DFT results

AgTi3 [I4/mmm] was studied in DFT (PBE), where its DOS within ~0.2 eV of E_F equals 1.511 states/eV per atom and its mean carrier speed at the Fermi energy equals 1.919 10⁵ m/s.

Within optB88-vdW, antiperovskite Ti3AlC ((001) plane strained biaxially by -1.5%) is found to have a DOS within ~0.2 eV of E_F of 0.603 states/eV per atom.

Within TPSS, ZrRuSb [F-43m] is found to have a DOS within ~0.2 eV of E_F of 1.377 states/eV per atom and a mean carrier speed at the Fermi energy of 2.758 10⁵ m/s.

Within DFT (r2SCAN), Ni3Sn2O2 [R-3m] is found to have a DOS within ~0.2 eV of E_F of 0.370 states/eV per atom.

RuRh [P-3m1] was studied in DFT (PBEsol), where its DOS within ~0.2 eV of E_F equals 0.997 states/eV per atom, its mean carrier speed at the Fermi energy equals 4.645 10⁵ m/s, its arithmetic mean of the Voigt and Reuss shear moduli equals 154.1 GPa, its polycrystalline Young's modulus (Hill) equals 398.2 GPa, its C11 equals 566.7 GPa and its C12 equals 195.0 GPa.

Within DFT (PBE), LaPb3 [Pm-3m] (at 2 GPa) is found to have a DOS within ~0.2 eV of E_F of 0.676 states/eV per atom.

rock salt scandium monoarsenide [Fm-3m] (at 10 GPa) was studied in DFT (PBE), where its DOS within ~0.2 eV of E_F equals 0.134 states/eV per atom.

Within DFT (r2SCAN), γ-MoC [P-6m2] (at 5 GPa) is found to have a DOS within ~0.2 eV of E_F of 0.192 states/eV per atom, a mean carrier speed at the Fermi energy of 5.919 10⁵ m/s, a Drude ħω_p (rms average over x, y and z) of 4.224 eV, an in-plane Drude plasma frequency of 4.400 eV, an ω_p ∥ c of 3.847 eV and an orientation-averaged ρλ product of 17.06 10⁻¹⁶ Ω m².

Within AM05, Au2PdSn [P-6m2] is found to have a DOS within ~0.2 eV of E_F of 0.472 states/eV per atom and a mean carrier speed at the Fermi energy of 6.860 10⁵ m/s.

ThCr2Si2-type BaRh2As2 [I4/mmm] was studied in DFT (PBEsol), where its DOS within ~0.2 eV of E_F equals 0.650 states/eV per atom.

Within DFT (PBEsol), In [I4/mmm] (+3% uniaxial strain along [100], other dimensions held) is found to have a DOS within ~0.2 eV of E_F of 0.452 states/eV per atom, a mean carrier speed at the Fermi energy of 14.70 10⁵ m/s, a Drude ħω_p (rms average over x, y and z) of 10.50 eV, an orientation-averaged ρλ product of 7.054 10⁻¹⁶ Ω m² and an axial stress under uniaxial loading (tensile positive) of 1.324 GPa. Experimentally, unstrained In (I4/mmm) has a plasma energy of 10.9 eV (unrestricted Drude plus two-Lorentz fit).

NbIrCo2 [P4/mmm] was studied in DFT (PBEsol), where its DOS within ~0.2 eV of E_F equals 0.824 states/eV per atom, its mean carrier speed at the Fermi energy equals 3.210 10⁵ m/s, its arithmetic mean of the Voigt and Reuss shear moduli equals 160.3 GPa, its polycrystalline Young's modulus (Hill) equals 405.8 GPa, its C11 equals 448.1 GPa and its C12 equals 240.1 GPa.

Within DFT (r2SCAN), Ti2Li [P63/mmc] (remark: doubtful: it relaxed to a cell whose proportions differ from the given one's by over 8%) is found to have a DOS within ~0.2 eV of E_F of 0.680 states/eV per atom, a spin polarisation near the Fermi level of -11.45 % and a maximum spin magnetic moment on a single atom of 1.075 μ_B.

NaAlGe [P4/nmm] was studied in LDA+SOC, where its DOS within ~0.2 eV of E_F equals 0.146 states/eV per atom.

full-Heusler ScPd2Sn was studied in rev-vdW-DF2, where its DOS within ~0.2 eV of E_F equals 0.511 states/eV per atom and its mean carrier speed at the Fermi energy equals 4.848 10⁵ m/s.

LiAg7 [Fm-3m] was studied in AM05, where its DOS within ~0.2 eV of E_F equals 0.287 states/eV per atom, its arithmetic mean of the Voigt and Reuss shear moduli equals 37.44 GPa, its polycrystalline Young's modulus (Hill) equals 99.77 GPa, its C11 equals 122.5 GPa, its C12 equals 87.61 GPa and its C44 equals 62.03 GPa.

Ag3Rh [P-6m2] was studied in DFT (r2SCAN), where its DOS within ~0.2 eV of E_F equals 0.620 states/eV per atom and its mean carrier speed at the Fermi energy equals 5.390 10⁵ m/s.

Within revTPSS, body-centered cubic elemental sodium (at 8 GPa) is found to have a DOS within ~0.2 eV of E_F of 0.360 states/eV per atom and a mean carrier speed at the Fermi energy of 11.68 10⁵ m/s.

Within DFT (PBEsol), AlCu [Pmmn] (on the lattice of PtCu) is found to have a DOS within ~0.2 eV of E_F of 0.257 states/eV per atom, a mean carrier speed at the Fermi energy of 9.031 10⁵ m/s, a Drude ħω_p (rms average over x, y and z) of 6.990 eV and an orientation-averaged ρλ product of 10.27 10⁻¹⁶ Ω m².

Within DFT (PBEsol), TaGeC2 [R3m] is found to have a DOS within ~0.2 eV of E_F of 0.336 states/eV per atom, a mean carrier speed at the Fermi energy of 4.465 10⁵ m/s, an arithmetic mean of the Voigt and Reuss shear moduli of 84.96 GPa, a polycrystalline Young's modulus (Hill) of 220.5 GPa, a C11 of 353.5 GPa and a C12 of 108.1 GPa.

PtAg2 [P-3m1] was studied in PW91+SOC, where its DOS within ~0.2 eV of E_F equals 0.370 states/eV per atom and its mean carrier speed at the Fermi energy equals 8.070 10⁵ m/s.

B2 RhGa [Pm-3m] was studied in DFT (PBEsol), where its DOS within ~0.2 eV of E_F equals 0.421 states/eV per atom, its mean carrier speed at the Fermi energy equals 4.707 10⁵ m/s, its arithmetic mean of the Voigt and Reuss shear moduli equals 63.57 GPa, its polycrystalline Young's modulus (Hill) equals 173.4 GPa, its C11 equals 271.2 GPa and its C12 equals 182.5 GPa.

Within DFT (PBE), fcc copper (at 3 GPa) is found to have a DOS within ~0.2 eV of E_F of 0.305 states/eV per atom and a mean carrier speed at the Fermi energy of 10.80 10⁵ m/s.

Within revPBE, Sn2CuIn [P-6m2] is found to have a DOS within ~0.2 eV of E_F of 0.421 states/eV per atom.

cubic lutetium dihydride was studied in WC, where its DOS within ~0.2 eV of E_F equals 0.191 states/eV per atom and its mean carrier speed at the Fermi energy equals 7.218 10⁵ m/s.

Heusler HfNi2Al was studied in DFT (r2SCAN), where its DOS within ~0.2 eV of E_F equals 0.674 states/eV per atom and its mean carrier speed at the Fermi energy equals 3.966 10⁵ m/s.

Within DFT (r2SCAN), SiOs [Pm-3m] is found to have a DOS within ~0.2 eV of E_F of 0.115 states/eV per atom, a Drude ħω_p (rms average over x, y and z) of 6.202 eV and an orientation-averaged ρλ product of 16.06 10⁻¹⁶ Ω m².

rock-salt LaS [Fm-3m] (+2% biaxial strain in the (001) plane, other dimensions held) was studied in WC, where its DOS within ~0.2 eV of E_F equals 0.590 states/eV per atom and its mean carrier speed at the Fermi energy equals 6.725 10⁵ m/s.

cubic Laves phase CaIr2 was studied in DFT (PBE), where its DOS within ~0.2 eV of E_F equals 1.018 states/eV per atom.

CaF2-type nickel disilicide was studied in DFT-LDA, where its DOS within ~0.2 eV of E_F equals 0.289 states/eV per atom and its mean carrier speed at the Fermi energy equals 6.725 10⁵ m/s.

Within DFT-LDA, B2 AlIr [Pm-3m] (remark: doubtful) is found to have a DOS within ~0.2 eV of E_F of 0.245 states/eV per atom and a mean carrier speed at the Fermi energy of 3.644 10⁵ m/s.

Within DFT (r2SCAN), β-Sn [I41/amd] is found to have a DOS within ~0.2 eV of E_F of 0.448 states/eV per atom, a mean carrier speed at the Fermi energy of 13.26 10⁵ m/s and an energy relative to the diamond cubic phase of 122.8 meV/atom.